DFT-PBE predicts that wurtzite beryllium selenide [P6_3mc] has an arithmetic mean of the Voigt and Reuss shear moduli of 52.54 GPa, a Young's modulus (Voigt–Reuss–Hill average) of 127.8 GPa, an elastic tensor component C11 of 150.5 GPa, an elastic tensor component C12 of 43.34 GPa and an elastic tensor component C13 of 28.45 GPa.
HSE06@PBE gives ZrSn4S8Se2 [P3m1] a calculated lowest direct band-gap energy E_dir of 1.895 eV.
DFT-PBEsol gives a two-dimensional crystal of NdLaSe6 (in the unit cell of NdLaTe6) an E_vac − E_F of 6.14 eV.
MACE-MPA-0 (machine-learned potential) predicts that rock-salt ZrN [Fm-3m] has an arithmetic mean of the Voigt and Reuss shear moduli of 127.1 GPa, a Young's modulus (Voigt–Reuss–Hill average) of 326.0 GPa, an elastic tensor component C11 of 482.7 GPa, an elastic tensor component C12 of 133.6 GPa, an elastic tensor component C44 of 102.5 GPa and a VRH Poisson's ratio of 0.283. In experiments on it, the shear modulus is 153 GPa (rock salt, average shear modulus), the Young's modulus is 510 GPa (fcc), the C11 is 471 GPa (rock salt), the C12 is 88 GPa (rock salt), the C44 is 138 GPa (295 K, neutron scattering) and the Poisson's ratio is 0.25.
DFT-r2SCAN predicts that ordered Zr0.5Ti0.5N [C2/m] (remark: doubtful: it includes the strain energy of another functional's geometry) has a formation enthalpy of -1.93 eV per atom.
MACE-MPA-0 (machine-learned potential) predicts that In5Al2Sb7 [R3m] has a lowest ω_opt(Γ) (< 0 if imaginary) of 20.06 cm-1.
DFT-r2SCAN predicts that InB5N6 [Cm] has a conduction-band effective mass of 0.64 m₀.
DFT-r2SCAN predicts that ordered K0.5Na0.5AlTe2 [I422] (under uniaxial strain of +1.5% in the [001] direction) has an E(ε) − E(0) of 1.478 meV per atom and a σ (uniaxial, tension positive) of 1.012 GPa.
DFT-r2SCAN gives ordered Si0.75Ge0.25O2 [Pmmm] a maximum distance from O to its first-shell neighbors of 1.887 angstrom.
DFT-PBEsol gives Pt2Si [P63/mmc] (on the lattice of Ni2Si) an average nearest-neighbor distance of 2.309 angstrom and an average Pt-site bond length (first coordination sphere) of 2.497 angstrom.
DFT-PBEsol gives C15 HfZn2 [Fd-3m] (remark: doubtful) a B_0 of 125 GPa.
DFT-PBEsol gives barium dicarbide (BaC2) [I4/mmm] (in the unit cell of SrC2) a calculated lowest direct band-gap energy E_dir of 1.336 eV.
DFT (LDA) predicts that MoSeTe [P-6m2] has an elastic tensor component C13 of 14.81 GPa, an elastic tensor component C33 of 56.39 GPa and an elastic tensor component C44 of 24.52 GPa.
revPBE predicts that RuRhPtNi [Pmmm] has a magnetic moment per atom of 0.00 μB/atom.
LDA+U gives Mg3CuO4 [Pm-3m] a near-Fermi-level density of states (DOS, window half-width ≈ 0.2 eV) of 0.165 states/eV per atom.
DFT-PBEsol predicts that ordered CuIn0.5Ga0.5O2 [P-3m1] (under uniaxial strain of +1.2% in the [1-100] direction) has an atomic volume of 12.4 Å^3/atom.
DFT-PBE predicts that InSe [Pnnm] (on the lattice of InS) has a B_0 of 35 GPa. Measurements on unstrained InSe (3-layer polytype, R3m) find a bulk modulus of 35 GPa (ultrasonic measurement).
DFT-PBE gives rock salt chromium(III) nitride [Fm-3m] (remark: not the ground state) a magnetic moment per atom of 1.23 μB/atom.
DFT-PBEsol gives ordered Hf0.5Ti0.5MoN2 [Pmm2] a calculated band gap E_g of 0.00 eV.
DFT (LDA) predicts that Al2AsSb [R3m] (remark: without LO-TO splitting) has a highest phonon wavenumber at q = 0 (without LO–TO splitting) of 365 cm-1.
LAK predicts that Pb3Hf2O7 [I4/mmm] has a m_h* (harmonic average over directions) of 0.597 m₀.
DFT (LDA) gives rutile-type ruthenia an atomic volume of 10.1 Å^3/atom. Measurements on it find a volume of 10.46 Å³/atom (diffraction).
DFT-PBE gives TaAg3 [Pm-3m] (+3% strain along the [111] axis, no transverse cell relaxation) a near-Fermi-level density of states (DOS, window half-width ≈ 0.2 eV) of 1.920 states/eV per atom and a σ (uniaxial, tension positive) of 4.790 GPa.
PET-OMat-S (machine-learned potential) gives Rh5CoAl6 [Cmmm] a lowest ω_opt(Γ) (< 0 if imaginary) of 133.8 cm-1.
DFT-PBEsol predicts that AlVO4 [P-421m] (at 8 GPa) has a relative volume change of -4.343 %.
DFT-PBEsol gives a sheet of Ge2PBr (-1.2% biaxial strain in its plane) an ionisation energy of 5.51 eV.
DFT-PBE gives 2H-copper aluminum dioxide ((0001) in-plane biaxial strain of -3.6%) an a-axis length of 2.778 angstrom, a c-axis lattice parameter of 11.52 angstrom, a density ρ of 5.284 g/cm^3, an average nearest-neighbor distance of 1.885 angstrom, a shortest bond length from Al to its first coordination sphere of 1.888 angstrom and a maximum distance from Al to its first-shell neighbors of 1.888 angstrom. When unstrained CuAlO2 (P63/mmc) is measured, a = 2.858, c = 11.293 Å (diffraction). When unstrained CuAlO2 (rhombohedral, R-3m) is measured, the density is 5.104 g/cm³ (X-ray).
LDA (VWN) predicts that CdI2-type cobaltous bromide has a magnetic moment per atom of 1.00 μB/atom.
MACE-MPA-0 (machine-learned potential) gives ordered Ta2.5Nb2.5Si3 [I-4] ((001) in-plane biaxial strain of +2.4%) an E(ε) − E(0) of 22.39 meV per atom and a mean in-plane normal stress in the tension-positive convention of 8.942 GPa.
DFT-PBEsol predicts that L12 CuNi3 (at 8 GPa) (remark: doubtful) has a near-Fermi-level density of states (DOS, window half-width ≈ 0.2 eV) of 1.137 states/eV per atom and a spin polarization near the Fermi level of -51.77 %.
DFT-PBE predicts that RbSnF3 [Pm-3m] has a B_0 of 41 GPa.
HSE06@PBE gives ordered AlP0.5As0.5 [R3m] a calculated lowest direct band-gap energy E_dir of 2.878 eV.